Calculated properties

Crystal, Symmetry, System, Theory, Remark, Theoretical band gap [eV], observed
bridgmanite (MgSiO3), "Pnma, No. 62", +1.5% axial strain along [100] at fixed cross-section, DFT-LDA, -, 5.53, "unstrained MgSiO3 (enstatite, Pbca): band gap = 8.8 eV (300 K, normal-incidence specular reflectance)"
half-Heusler LuAuSn, -, -, rSCAN, doubtful: so small a gap may close between the k-points, 0.04, -
RuPt4, "I4/mmm, No. 139", "under biaxial strain of +1.5% in the (001) plane, other dimensions fixed", GGA-PBE, -, 0.00, -
Pt2CoCu9, "P4/mmm, No. 123", -, PW91, -, 0.00, -
ordered BaSnSe1.5Te1.5, "P-6m2, No. 187", -, GGA-PBEsol, -, 0.00, -
ordered Hg0.5Zn0.5Se, "P3m1, No. 156", P = 1 GPa, GGA-PBE, -, 0.00, -
In2GaAs3, "I-4m2, No. 119", -, r²SCAN, -, 0.24, -
BaTiO3, Amm2, +1.5% uniaxial strain along [001], GW (G0W0@PBEsol), -, 3.94, "unstrained BaTiO3 (tetragonal, P4mm): band gap = 3.3 eV"
ordered inverse spinel Mg2TiO4, -, "under biaxial strain of -4.5% in the (001) plane, other dimensions fixed", AM05, -, 3.51, -
Hf4CN2, "I-4m2, No. 119", -1.5% axial strain in the [110] direction, WC, -, 0.00, -
cubic CaZrO3, -, initial space group: Pm-3m, GW (G0W0@PBE), -, 4.76, -
Ba2NF, "P-3m1, No. 164", +4.5% biaxial strain parallel to (0001), GW (G0W0@PBE), -, 1.64, -
cubic perovskite SrZrO3, -, -, GW (G0W0@LDA), -, 5.09, -
Ta3SbO10, Pm, -, HSE06@PBE, -, 2.59, -
stishovite (SiO2), -, -3% axial strain in the [100] direction, HSE06@PBE, -, 7.74, "unstrained SiO2 (P42/mnm): optical gap = 8.75 eV (single crystal, 290 K, optical absorption threshold)"
AuGaCl4, "C2/m, No. 12", P = 2 GPa, r²SCAN+rVV10, -, 2.44, -
Ti2Si3C5, "P3m1, No. 156", +0.8% axial strain in the [1-100] direction, HSE03, -, 1.52, -
ordered In0.4Al0.6As, "C2, No. 5", +2% biaxial strain parallel to (001), HSE06@PBE, -, 1.18, -
rock-salt GeSe, -, -, HSE03, "doubtful: the step to a band edge, which was taken from another method's bands, may not hold here", 0.00, GeSe (Pnma): band gap = 1.08 eV (indirect)
CdZnSSe, R3m, -, DFT-LDA, -, 0.95, "Cd0.5Zn0.5S0.5Se0.5 (wurtzite, P63mc): band gap = 2.45 eV (film, 300 K, optical transmission)"
ceria (CeO2), -, -, MS2, -, 2.21, band gap = 3.2 eV (approximate value)
CsPbClBr2, "P4/mmm, No. 123", -, MS2, -, 1.48, "CsPbClBr2 (alloy, Pnma): band gap = 2.59 eV"
Al3B5N8, "Pmm2, No. 25", P = 8 GPa, r²SCAN+rVV10, -, 2.69, -
ordered Ba0.5Sr0.5F2, "R-3m, No. 166", -, GGA-PBEsol, -, 6.69, -